Simulation summary

| formula | space group | system | observed | functional | result |
|---|---|---|---|---|---|
| IrRb3H6 | Fm-3m, cubic | at 3 GPa | - | MACE-MPA-0 (machine-learned potential) | mean atomic volume 15.1 A^3/atom |
| SnPt2Y | P63/mmc, hexagonal | -3% uniaxial strain along [1-100] | - | PET-OMAD-S (machine-learned potential) | energy difference ΔE with respect to the unstrained lattice 7.894 meV per atom; uniaxial stress (+ tensile, − compressive) -4.279 GPa |
| NbNi4 | R-3m | - | - | PBEsol | heat of formation 0.14 eV/atom |
| GaPd3 | P63/mmc, hexagonal | - | - | HSE06 | heat of formation -0.61 eV/atom |
| WAs | Pnma, orthorhombic | - | - | CHGNet 0.3.0 (machine-learned potential) | modulus of rigidity (Hill average) 24.97 GPa; modulus of elasticity (Hill average) 70.12 GPa; Hill-averaged Poisson ratio 0.404; longitudinal wave velocity of the polycrystalline aggregate 3.466 km s⁻¹; transverse sound velocity v_t of the polycrystalline aggregate 1.392 km s⁻¹; Debye temperature from elastic constants 183.8 K |
| Sc2IrCu | Fm-3m | - | - | optB86b-vdW | bulk modulus 134 GPa |
| Ni2Co2RuSi10 | R3m, rhombohedral | at 3 GPa | - | MS-B86bl | mean atomic volume 13.0 A^3/atom |
| AlCo5IrMo | Amm2, orthorhombic | - | - | PBEsol | heat of formation -0.16 eV/atom |
| NiFe | R-3m, rhombohedral | - | NiFe (P4/mmm): volume = 11.49 Å³/atom (diffraction) | rMS-RPBEl | mean atomic volume 11.1 A^3/atom |
| SnMnSr | P4/nmm, tetragonal | - | volume = 27.89 Å³/atom (diffraction) | PBEsol | mean atomic volume 26.3 A^3/atom |
| Al6CoWNb | P2, monoclinic | - | - | r2SCAN | calculated density 6.162 g/cm^3; mean nearest-neighbor separation 2.554 Å; a 4.788 Å; cell parameter along the b axis 6.693 Å; c 4.804 Å; ∠(a, c) of the conventional cell 119.4 deg |
| Pt2CuAl | Pmmm | - | - | RPA@r2SCAN | heat of formation -0.72 eV/atom |